{"formula": "Sb4Se3S3", "sg": "#10", "case": "sheet, 1 layer", "xc": "PBEsol+D3(BJ)", "electron affinity (EA) [eV]": 5.05}
{"formula": "AuHO2", "sg": "#31", "case": "sheet, 3 layers", "xc": "DFT-LDA", "remark": "doubtful", "electron affinity (EA) [eV]": 5.93}
{"formula": "Mg2CdZnS4(11-20) surface", "sg": "#166", "case": "9.2 Å film", "xc": "DFT (PBEsol)", "electron affinity (EA) [eV]": 4.33}
{"formula": "InGaSSe", "sg": "#160", "case": "sheet, 3 layers", "xc": "HSE06@PBE", "remark": "doubtful", "electron affinity (EA) [eV]": 3.79}
{"formula": "Sb4SeTe5(010) surface", "sg": "#8", "case": "4.2 Å film", "xc": "PBE+D3(BJ)", "electron affinity (EA) [eV]": 3.35}
{"formula": "monoclinic dicopper tin trisulfide(010) surface", "case": "17.4 Å film", "xc": "PBE+D3(BJ)", "electron affinity (EA) [eV]": 4.89}
{"formula": "skippenite (Bi2Se2Te)", "case": "sheet, 1 layer", "xc": "r2SCAN+D4", "electron affinity (EA) [eV]": 4.63}
{"formula": "zinc blende ZnSe(110) surface", "case": "18.3 Å film", "lab value": "electron affinity 4.12 eV ((110) face, photoemission ionisation energy minus band gap)", "xc": "PBEsol+D3(BJ)", "electron affinity (EA) [eV]": 4.28}
{"formula": "Al2O3", "sg": "R3m", "case": "(11-20) surface, 6.0 Å film", "lab value": "Al2O3 (phase not stated): electron affinity 1.92 eV", "xc": "DFT-LDA", "electron affinity (EA) [eV]": 3.02}
{"formula": "Ge3Si", "sg": "P3m1", "case": "(11-20) surface, 8.0 Å film, hydrogen-capped", "xc": "r2SCAN meta-GGA", "electron affinity (EA) [eV]": 3.25}
{"formula": "K2Sn2AsSb(11-20) surface", "sg": "#156", "case": "6.5 Å film", "xc": "DFT (PBE)", "electron affinity (EA) [eV]": 2.80}
{"formula": "InGaN2(11-20) surface", "sg": "#156", "case": "10.1 Å film", "xc": "PBE+D3(BJ)", "electron affinity (EA) [eV]": 4.60}
{"formula": "AlBNP(11-20) surface", "sg": "#156", "case": "9.5 Å film", "xc": "HSE06@PBE", "electron affinity (EA) [eV]": 3.11}
{"formula": "Nb2S5", "sg": "#59", "case": "sheet, 2 layers", "xc": "r2SCAN+rVV10", "electron affinity (EA) [eV]": 5.88}
{"formula": "Ga3AsSb2(100) surface", "sg": "#119", "case": "4.2 Å film", "xc": "AM05", "electron affinity (EA) [eV]": 3.69}
{"formula": "MgZnCl4", "sg": "#12", "case": "sheet, 2 layers", "xc": "PBE0@PBE", "electron affinity (EA) [eV]": 2.56}